Calculated properties

* LiFeP (space group #129), (100) face, 5.5 Å film: PBEsol (remark: doubtful) work function 4.33 eV
* Ag$_{3}$AuS$_{2}$ (space group #155), (0001) face, 8.2 Å film: HSE06@PBE calculated band gap 1.96 eV
* orthorhombic SiSe2 (space group Ibam): r²SCAN+D3(BJ) (remark: doubtful) lattice constant b 9.669 Å; vs observed: b = 9.68 Å (quoted from Pearson's Handbook, on the paper's own axes)
* Cd4SeTe3 (space group Pm), In substituting for Cd (site 2 of 4), 1 in 16: PBE (remark: doubtful: it includes the strain energy of another functional's geometry) substitution energy 0.69 eV
* ordered In$_{0.8}$Ga$_{0.2}$Te (space group #12), (100) face, 6.2 Å film: PBEsol work function 4.16 eV
* alpha-NiS (space group P63/mmc), (11-20) surface, 6.8 Å film: r2SCAN mean distance to the nearest neighbour 2.210 Å, distance between the film's outermost nuclei 6.548 Å, shortest distance between two atoms 2.210 Å
* Hf$_{2}$SnS$_{6}$ (space group #2): vdW-DF-cx volume 22.0 Å³/atom
* GaAs, (110) face, 18.1 Å film: HSE06@PBE calculated band gap 1.44 eV; vs observed: bulk GaAs (zincblende, F-43m): band gap 1.42 eV (297 K, earlier measurement quoted from literature)
* TaWSe$_{3}$Te (space group #156), neutral interstitial H atom, 24-atom cell: rVV10 largest shift of a host atom 0.060 Å
* SrAs$_{2}$O$_{6}$ (space group #162), (11-20) face, 4.9 Å film: PBE (remark: doubtful: it includes the strain energy of another functional's geometry) surface energy 0.63 J/m2
* ordered Cd$_{0.75}$Zn$_{0.25}$Se$_{0.25}$S$_{0.75}$ (space group #25): HSE06@PBE calculated band gap 1.91 eV
* Si$_{2}$CGe (space group #160), (11-20) face, 5.1 Å film: PET-MAD-S 1.6 (machine-learned potential) surface energy 0.94 J/m2
* Ta$_{3}$V$_{3}$AsP$_{5}$ (space group #8): PBEsol volume 14.5 Å³/atom
* Sn2Ge3Se2Te3 (space group Cm), (010) surface, 6.3 Å film: PBEsol mean distance to the nearest neighbour 2.655 Å, distance between the film's outermost nuclei 4.469 Å, shortest distance between two atoms 2.348 Å
* TiNbSi4 (space group Amm2), (010) surface, 3.5 Å film: PBEsol mean distance to the nearest neighbour 2.466 Å, distance between the film's outermost nuclei 3.166 Å, shortest distance between two atoms 2.370 Å
* TaMoSe$_{4}$ (space group #8), sheet, 2 layers: r²SCAN+rVV10 work function 5.65 eV